DFT results

PET-OMat-S (machine-learned potential) predicts that Hf6VCrMn8 in I4/mmm (on the lattice of Ti6VCrMn8) has a bulk modulus of 289 GPa.
PET-OMAD-S (machine-learned potential) gives trigonal CaCu₂Se₂ (calcium copper selenide) in #164 a bulk modulus of 70 GPa.
PET-OMat-S (machine-learned potential) predicts that orthorhombic Hf₂TiMoN₂ (hafnium titanium molybdenum nitride) in #38 has a bulk modulus of 213 GPa.
MACE-MPA-0 (machine-learned potential) predicts that orthorhombic ordered Ti₁.₅Hf₁.₅V in #71 has a bulk modulus of 95 GPa.
MACE-MPA-0 (machine-learned potential) gives Cs2YInI6 in P4/mmm a bulk modulus of 10 GPa.
Experiment gives InVO4 (Cmcm) a bulk modulus of 69 GPa (powder, synchrotron X-ray diffraction in a diamond-anvil cell). HSE06 gives orthorhombic indium vanadate a bulk modulus of 90 GPa.
SevenNet-l3i5 (machine-learned potential) gives FeV2S4 in C2/m a bulk modulus of 51 GPa.
PET-OMAD-S (machine-learned potential) predicts that tetragonal Al₂LaSi₂ (aluminum lanthanum silicide) in #123 has a bulk modulus of 85 GPa.
r2SCAN gives tetragonal Ba₄AsTe₂I in #139 a bulk modulus of 29 GPa.
PET-OMat-S (machine-learned potential) gives tetragonal NbTaGe (niobium tantalum germanide) in #129 a bulk modulus of 172 GPa.
MACE-MPA-0 (machine-learned potential) predicts that tetragonal Ag₂AuAl intermetallic in #123 has a bulk modulus of 90 GPa.
SevenNet-0 (machine-learned potential) predicts that monoclinic Ta₄VFe intermetallic in #12 has a bulk modulus of 228 GPa.